Compound  Symmetry  Functional  Volume [Å³ per atom]  observed
ordered Hf0.5Ti0.5PdGe2  P4mm  SevenNet-0 (machine-learned potential)  16.8  -
MoNb3Si2Ti2  C2  PBEsol  15.4  -
Ag7Al  Immm  MACE-MPA-0 (machine-learned potential)  17.7  -
Au4Cu2Li3  C2/m  PET-OMAD-S (machine-learned potential)  14.4  -
LaRh2Zn5  Immm  r²SCAN+D3(BJ)  17.0  -
Mo5Ti3  C2/m  SevenNet-l3i5 (machine-learned potential)  15.9  -
Ti4Ni5Ag3Al4  P-43m  r²SCAN+rVV10  13.9  -
In3GaAl4N2P6  Cm  MACE-MPA-0 (machine-learned potential)  20.2  -
RhSnTa4  I422  HSE06  18.1  -
Ir5V  Amm2  r2SCAN  14.0  -
Pd3Se4  C2/m  r²SCAN+D3(BJ)  19.3  -
Ag6InSr2  P-3m1  r²SCAN+SOC  23.2  -
Sc4Si3GeO14  P1  r2SCAN  11.7  -
PtRh2V  Ama2  PBEsol  13.6  -
CaCuGe3Pd2Sr  P1  r2SCAN  20.1  -
BeGaN3Si  Cc  SevenNet-l3i5 (machine-learned potential)  9.5  -
Li2Pb2S3  C2/m  WC  22.3  -
CuSe2Ti6  P-62m  r²SCAN+SOC  15.7  -
SrCd2As2  P-3m1  PET-MAD-S 1.6 (machine-learned potential)  25.8  -
lithium tellurate  P4_122  PBEsol  10.9  volume 10.82 Å³/atom (diffraction)
Hf3InTi12  Imm2  PBEsol  17.8  -
AlCZr2  Cmcm  r2SCAN  17.4  -
OSiTi3  Cmcm  SevenNet-l3i5 (machine-learned potential)  13.1  -
K2LiGaAs2  Cmce  PBEsol  24.3  volume 24.63 Å³/atom (diffraction)
SrZnO2  P3121  MACE-MPA-0 (machine-learned potential)  15.8  SrZnO2 (Pnma): volume 13.90 Å³/atom (diffraction)
Rh6Mg4InGa  I4/mmm  HSEsol  14.4  -
GaRu4Sc5  P4/mmm  r2SCAN  16.8  -
ordered K2PtTe0.5Se1.5  Cm  r2SCAN  28.5  -
NiBiSe  P213  PBEsol  19.4  -
LaVO4  P4/nbm  PBEsol  13.1  LaVO4 (P21/c): volume 13.90 Å³/atom (293 K, diffraction)
InSSe2Y4  I4/mmm  LDA  23.0  -
Pt4NiAl2Co3  Amm2  PET-OMat-S (machine-learned potential)  13.4  -